HSE06@PBE gives a sheet of WO2Br2 (Pmma) (2 layers) an electron affinity of 5.66 eV.

PET-OMAD-S (machine-learned potential) predicts that a neutral Hf-on-Li antisite in LiHf2Rh4In (R-3m) (32-atom cell, from the pure elements) has a formation energy of -0.73 eV.

HSE06 predicts that the (0001) MoPb2 surface (P6422) (10.1 Å thick) has a calculated band gap of 0.00 eV.

PBE predicts that the (001) ruthenia surface (P42/mnm) (9.4 Å thick) has a surface energy of 1.61 J/m2.

HSEsol predicts that the (10-10) surface of SnPb2Si3Ge6 (P31m) (18.7 Å film) has a calculated band gap of 0.00 eV.

PBEsol+D3(BJ) predicts that the (001) Mg3Zn2O5 surface (Immm) (15.0 Å thick) has an electron affinity of 3.00 eV.

LDA predicts that the (11-20) Al2NP surface (P3m1) (5.2 Å thick) has a surface energy of 0.91 J/m2.

PBEsol gives a neutral Al monovacancy (v_Al) in vanadium aluminium carbide MAX phase (32-atom supercell) a density of states within about 0.4 eV of the Fermi level of 0.626 states/eV per atom.

PBE gives an atomically thin sheet of MoOS (P4/nmm) (1 layer thick) a density of states within about 0.2 eV of the Fermi level of 0.517 states/eV per atom.

PBEsol gives Al5AsSb4 (Cm) a hole mass (harmonic mean over directions) of 0.189 m_e.

MACE-MPA-0 (machine-learned potential) gives the (010) C54 titanium disilicide surface (Fddd) (8.2 Å thick) a surface energy of 2.00 J/m2.

LDA predicts that a C dopant on a N site (CN) (site 2 of 6) in InGa5N6 (P3m1) (5.56% C substitution) has a calculated widest gap near the Fermi level of 1.129 eV and a calculated gap between filled and empty levels of 0.000 eV.

PET-OMat-S (machine-learned potential) gives Na3SbSe3S (R3m) a bulk modulus of 18 GPa.

LDA gives nickel a net magnetic moment of 0.65 μB/atom. Experiment gives it a saturation moment per atom of 0.606 μB (at absolute zero).

PBE gives PdNiTe4 (C2/m) a volume of 24.1 Å³/atom.

bond-order (force field) predicts that zinc telluride (P6422) (remark: doubtful: it relaxed to a cell whose proportions differ from the given one's by over 8%) has a volume of 24.6 Å³/atom. When ZnTe (F-43m) is measured, the volume is 28.22 Å³/atom (diffraction).